SrCdO2 in R-3m / hybrid DFT (HSE06) / computed band gap 3.18 eV
B₂O₃ in P4₂/mnm / DFT (r2SCAN) / computed band gap 6.95 eV [observed: B2O3 (amorphous): optical gap = 7.2 eV (UV absorption edge)]
LiSb2Te in P-3m1 / DFT (r2SCAN) / density 5.88 g/cm³ / energy above competing phases 335 meV/atom / cohesive energy 2.37 eV/atom / states at Fermi level 0.41 per eV per atom
GaPO₄ in P2₁/c / DFT (r2SCAN) / formation energy -2.28 eV per atom [observed: GaPO4 (trigonal, P3121): formation enthalpy = -1413 kJ/mol, or -2.441 eV/atom]
ScSb in P63/mmc / DFT (r2SCAN) / volume 25.8 Å³ per atom [observed: ScSb (Fm-3m): volume = 24.87 Å³/atom (diffraction)]
Rb₂AuCl in P4/mmm / DFT (r2SCAN) / formation energy -1.23 eV per atom
LiB₃ in P4/mbm / DFT (r2SCAN) / formation energy -0.28 eV per atom
Cd₇Se₆Cl₂ in Pm / r2SCAN+rVV10 / formation energy -0.81 eV per atom
Ba₂ThMn₂As₄ in R-3m / DFT (r2SCAN) / mean electron effective mass 0.64 electron masses
Si2ON2 in Cmc21 / the Bethe-Salpeter equation (on r2SCAN's bands) / binding energy of the lowest singlet exciton by the Bethe-Salpeter equation 0.563 eV / height of the lowest singlet exciton above the lowest triplet 124.3 meV
Lu₄ReTe₂ in I4/mcm / DFT (PBEsol) / spin polarisation of the current, negative for the minority spin 0.0 % / ratio of the highest to the middle plasma frequency 3.9
RbGeBr3 in R3m / r2SCAN+rVV10 / computed Kane energy of the transition across the least direct gap 3.52 eV / computed height of the onset of absorption above the band gap 0.13 eV
CsSnF₅ in C2/m / DFT (r2SCAN) / density 4.52 g/cm³
NbOCl₂ in Pmn2₁ / DFT (r2SCAN) / net magnetic moment 0.00 μB per atom
Mg₂NiPd in Fm-3m / DFT (PBEsol) / density 6.06 g/cm³ / states at Fermi level 0.56 per eV per atom
Ta₂O₃Cl₄ in C2/m / r2SCAN+D4 / lowest optical vibration 49 cm⁻¹ / highest vibration at Γ, with the longitudinal shift 957 cm⁻¹ / total width of the hyperbolic ranges 703 cm⁻¹ / lowest polar vibration 84 cm⁻¹